First-principles data

DFT-PBEsol gives V_P (q = 0) (site 2 of 2) in LaYP2O8 in I-4m2 (36-site supercell) a total spin magnetic moment of the cell of 5 μ_B and a maximum site-projected spin moment of 1.239 μ_B.
PET-OMat-S (machine-learned potential) gives the (10-10) Ti3CN2 surface in P-3m1 (slab thickness = 5.2 Å) a specific surface energy of 3.00 J m-2.
DFT-PBEsol predicts that Co3IrGa12 in Amm2 has a density of states N(E) averaged over approximately EF ± 0.4 eV of 0.339 states/eV per atom and a ΔE_mix vs. P42/mnm IrGa3 and P42/mnm CoGa3 of -2.438 meV per atom.
PBE0 gives Sn4Ge8Se3STe8 in P3m1 (remark: doubtful: it includes the strain energy of another functional's geometry) a ΔE_mix vs. P3m1 SnGe2SeTe2 and P3m1 SnGe2STe2 of 0.350 meV per atom.
DFT-PBE gives the (10-10) Pb4S3Se surface in R-3m (slab thickness = 3.7 Å) an ionization potential (IP) of 4.57 eV.
vdW-DF-cx predicts that Mo_Zr (q = 0) in ZrMo2 Laves phase (24-site supercell) has a density of states N(E) averaged over approximately EF ± 0.4 eV of 0.726 states/eV per atom.
MACE-MPA-0 (machine-learned potential) predicts that HfSnGeSiO8 in C2 (remark: doubtful: the cell and its end members may not have kept one structure) has a ΔE_mix vs. C2 Sn2GeSiO8 and C2 Hf2GeSiO8 of 4.897 meV per atom.
DFT (LDA) gives a neutral Cd vacancy in CdZnSe2 in P-4m2 (32-atom cell) an average outward displacement of the defect's nearest neighbors of -0.253 Å and a largest host-atom relaxation distance of 0.271 Å.
PBE+D2 gives the (0001) 4H-silver surface (slab thickness = 7.0 Å) (remark: doubtful) a density of states N(E) averaged over approximately EF ± 0.2 eV of 0.305 states/eV per atom.
DFT-PBEsol gives Ta_Nb in YNbSi4 in C2 (1 in every 5 substituted) a unit-cell edge length a of 3.638 Å, a cell length b of 15.19 Å, a unit-cell edge length c of 3.642 Å, a mean dopant-site bond length (CN = 10) of 2.712 Å and a volume change per atom of -0.036 %.
DFT-PBEsol predicts that the (110) surface of CSi2 in Imma (6.4 Å film) has a specific surface energy of 1.49 J m-2.
DFT-PBEsol gives Ga substituting for Si (4-fold site) in Si2CGe in Pmn21 (1 in 16) a density of states N(E) averaged over approximately EF ± 0.4 eV of 0.159 states/eV per atom.
rigid-ion Morse (force field) gives Mg3ZnO4 in P4/mmm a volume per atom of 9.4 Å^3/atom.
DFT-PBEsol gives Ge3Sn in C2/m a closest contact distance among atoms other than hydrogen of 2.439 Å.
vdW-DF-cx predicts that a 2D form of Ge2TeSe in Pmc2_1 (layer count 3) (remark: doubtful) has an electron effective mass m* of 0.17 m_e.
DFT-PBE gives Ti8AlVC3N3 in P3m1 a ρ_calc of 4.817 g/cm³, an average nearest-neighbor distance ⟨dNN⟩ of 2.201 Å, a unit-cell edge length a of 3.011 Å, a unit-cell edge length c of 23.67 Å, a mean Al–neighbor distance (12 nearest neighbors) of 2.932 Å and a mean V–neighbor distance (12 nearest neighbors) of 2.923 Å.
MACE-MPA-0 (machine-learned potential) predicts that the (010) In2GaAlP4 surface in Cm (slab thickness = 10.0 Å) has a specific surface energy of 0.56 J m-2.
DFT-PBE gives a 2D form of SnGeBi2Sb2Te8 (remark: doubtful) an electron affinity of 4.27 eV.
DFT-PBEsol predicts that V_Nb (q = 0) in TaNbN2 in P-3m1 (pure-element reservoirs, 32-atom supercell) has an energy of formation of 2.32 eV.
Measurements on the (110) surface of ZnSe (F-43m) find an ionisation energy of 6.82 eV ((110) face). HSE06@PBE gives the (110) zinc-blende ZnSe surface in F-43m (slab thickness = 10.1 Å) an ionization potential (IP) of 6.38 eV.
PBE+D3(BJ) predicts that P_S in In4Te2SeS in P3m1 (1 in every 4 substituted) (remark: doubtful: the moment doesn't fit the electron count, so bands are partly filled on this k-mesh) has a total spin magnetic moment of the cell of 0.555 μ_B and a maximum site-projected spin moment of 0.075 μ_B.
PET-OMat-S (machine-learned potential) gives Sc_Zr (site 2 of 2) in Zr3TiN4 in R-3m (1 in every 12 substituted) a ΔE_sub of -0.56 eV.
DFT-PBE gives CuInO2 in P3m1 a density of states N(E) averaged over approximately EF ± 0.2 eV of 0.448 states/eV per atom and a mean magnitude of the group velocity on the Fermi surface of 1.865 10⁵ m/s.
DFT (LDA) gives Ge11Si in P3m1 a calculated HOMO-LUMO energy gap ΔEHL of 0.024 eV.
DFT-PBEsol predicts that Sc substituting for Zr in C15 ZrV2 in Fd-3m (1 in 8) has a ΔE_sub of 0.72 eV.
In the lab, CoSn2 (I4/mcm) shows a = 6.36, c = 5.45 Å (CuAl2 type, X-ray diffraction). DFT-PBEsol predicts that cobalt distannide (CoSn2) in I4/mcm has a unit-cell edge length a of 6.273 Å and a unit-cell edge length c of 5.409 Å.
DFT-PBEsol gives V_Al (q = 0) in Ga3AlN2As2 in Cmm2 (32-site supercell) a largest host-atom relaxation distance of 0.499 Å.
HSE06@PBE predicts that the (100) surface of Si3C2Ge in C2 (9.9 Å film) has an electron affinity of 4.47 eV.
SevenNet-0 (machine-learned potential) gives wurtzite gallium antimonide in P6_3mc a volume per atom of 30.0 Å^3/atom.
In the lab, ZrO2 (phase not stated) shows an electron affinity of 2.5 eV. r²SCAN+D3(BJ) gives the (101) tetragonal zirconia surface (slab thickness = 11.8 Å) an electron affinity of 2.89 eV.
PET-OMat-S+D3(BJ) (machine-learned potential) predicts that InAlPAs in R3m has a volume per atom of 24.1 Å^3/atom.
DFT-PBE predicts that Ni6As2P in P-6 has a calculated Eg of 0.00 eV.